Simulation summary

Crystal & Space group & Theory & Remark & Result & measured \\
\hline
Li2O & Fm-3m & vdW-DF3-opt2 & - & lattice constant a 4.589 Å & a = 4.627 Å (diffraction) \\
orthorhombic NaMgF3 & Pnma, No. 62 & PBE+D3 & - & bulk modulus 72 GPa & bulk modulus = 75.7 GPa (perovskite, 298 K, adiabatic, Voigt-Reuss-Hill average) \\
orthorhombic Ca2CuO3 & Immm, No. 71 & r2SCAN+D4 & - & theoretical least direct gap 1.35 eV & - \\
HoVO4 & I41/amd & optB88-vdW & - & isotropic shear modulus 52.8 GPa; isotropic Young's modulus 141 GPa; isotropic Poisson's ratio 0.333; elastic constant C11 259 GPa; elastic constant C12 51.1 GPa; elastic constant C13 86.7 GPa & C11 = 246.4 GPa \\
tetragonal CsPb2Br5 & I4/mcm, No. 140 & revPBE+D3 & - & formation energy -1.2 eV per atom & - \\
rhombohedral ReCl3 & R-3m, No. 166 & PBE & it relaxed far from the starting structure & formation energy -0.7 eV per atom & formation enthalpy = -263.8 kJ/mol (298 K) \\
Sn4As3 & R-3m & BLYP & without LO-TO splitting & highest zone-center phonon frequency 158 cm⁻¹ & Sn4As3 (R3m): highest zone-centre phonon = 178 cm⁻¹ (single crystal, polarized Raman) \\
Lu & P63/mmc & r2SCAN, at 300 K with vibrations & - & volume 30 Å³ per atom & volume = 29.69 Å³/atom (diffraction) \\